First-principles data

crystal  symmetry  case  functional  remark  mean atomic volume [Å³/atom]  measured
La6InPb3  Pmm2  -  HSE06  doubtful: it relaxed to a cell whose proportions differ from the given one's by over 8%  34.5  -
CdSe2Te2Zn3  R3m  +2.25% strain applied along the [11-20] axis  r²SCAN  -  27.4  -
AlB2GaP4  Amm2  (001) biaxial strain, ε = -1%  vdW-DF2  -  16.5  -
MgPtSi  P4/nmm  -  AM05  -  17.1  -
BCaO3  P1  -  r²SCAN  -  11.9  -
GaInS2Se  Cm  (001) biaxial strain, ε = +2.25%  GGA-PBEsol  -  24.9  -
HfZrTi2Si2  Cm  -  vdW-DF-cx  -  17.0  -
AlCd2  P-62m  -  PET-OMAD-S (machine-learned potential)  -  20.1  -
rhombohedral barium bismuth oxide  -  -1.6% strain applied along the [0001] axis  HSE06  -  16.3  unstrained BaBiO3 (R-3): volume 16.58 Å³/atom (diffraction)
ScGaS3  P21/m  -  SCAN+rVV10  -  22.6  -
SiSn2Ti3Zr3  P-62m  -  HSE06  -  19.7  -
AsPt5Si  P4/mmm  -  MACE-MPA-0 (machine-learned potential)  -  15.9  -
CdHg3STe3  R3m  -  Stillinger-Weber (force field)  -  31.4  -
AlCo2Ti  P4/mmm  -  GAM  -  12.4  -
CaGa4O7  C2/c  -  r²SCAN  -  13.5  volume 13.36 Å³/atom (diffraction)
GaLa2Ni3  P-6m2  -  r²SCAN+SOC  -  20.2  -
zinc-blende AlP  F-43m  -1% biaxial strain in the (110) plane  r²SCAN  -  20.2  -
AlGa2NP2  I-4m2  -  r²SCAN+rVV10  -  16.9  -
HfTa4  C2/m  -  rev-vdW-DF2  -  18.7  -
CoCuTiW  Pmmm  -1% strain applied along the [001] axis  HSE06  -  13.1  -
O6SnTiZn2  R3  -  N12  -  10.6  -
CaPt3Al2  P6/mmm  -  optB88-vdW  -  18.0  -
AsB2Ga4N4P  Cm  -  HSE06  -  11.8  -
B2 MnPd  Pm-3m  -1.2% biaxial strain in the (001) plane  HSE06  not the ground state  15.7  unstrained MnPd (Pm-3m): volume 15.63 Å³/atom (diffraction)